Simulation summary

Task: estimate the r2SCAN+rVV10 result for monoclinic MgSnO2(OH)2 (space group #14).
Answer: volume 9.2 Å3/atom

Q: What does PBEsol give for Ce6SiO12 (space group R-3)?
A: The volume is 13.9 Å3/atom.

In experiments on HfOs (Pm-3m), the volume is 16.99 Å³/atom (diffraction).
Q: What does r2SCAN give for CsCl-type HfOs?
A: The volume is 17.1 Å3/atom.

Q: What does r2SCAN give for cubic CuGe4Te4 (space group #215)?
A: The volume is 25.3 Å3/atom.

Task: estimate the r2SCAN result for rhombohedral Mo6PtZn3N2 (space group #155).
Answer: volume 13.1 Å3/atom

Task: estimate the r2SCAN result for Hf15SnO10N14 (space group P1).
Answer: volume 12.9 Å3/atom

Q: What does r2SCAN+rVV10 give for orthorhombic Cd3TeSe2 (space group #43)?
A: The volume is 30.3 Å3/atom.

Q: What does r2SCAN give for Mg2InN (space group Cmcm)?
A: The volume is 16.8 Å3/atom.